Calculated properties

- K₂N₂O₅ (space group P1, #1), fluorine dopant on an oxygen site (site 2 of 5), 1 in 20: HSE cell length a 4.580 Å, unit-cell edge length b 5.285 Å, lattice parameter c 7.099 Å, average distance from the impurity site to its closest neighbour 2.212 Å, volume change per atom 0.927 %
- C54 TiSi₂: r²SCAN cell length a 4.780 Å, unit-cell edge length b 8.233 Å, lattice parameter c 8.531 Å, mass density 4.116 g/cm³, average nearest-neighbor distance ⟨dNN⟩ 2.530 Å, average bond length from Si to its 10 closest atoms 2.665 Å; vs measured: a = 4.8, b = 8.268, c = 8.552 Å (diffraction, on the paper's own axes), density 4.07 g/cm³
- LiCa2RuO6 (space group P21/c): r²SCAN cell length a 5.328 Å, unit-cell edge length b 5.583 Å, lattice parameter c 9.185 Å
- Nb3Te4 (space group P63/m), Cl substituting for Te (6-fold site), 1 in 16: r²SCAN cell length a 10.82 Å, lattice parameter c 3.634 Å, ⟨dNN⟩ (dopant site, 6-fold coordination) 2.957 Å, volume change per atom -0.574 %